Computed values

formula & space group & case & functional & atomic volume [Å3/atom] & experimental value \\
\hline
AlB2-type yttrium disilicide & - & ε$_{biax}$ = +2% in the (0001) plane & PET-OMAD-S (machine-learned potential) & 19.1 & unstrained YSi2 (P6/mmm): volume 17.71 Å³/atom (diffraction) \\
ordered Si$_{0.5}$Sn$_{0.5}$ & Cm, no. 8 & - & DFT-PBE & 28.0 & - \\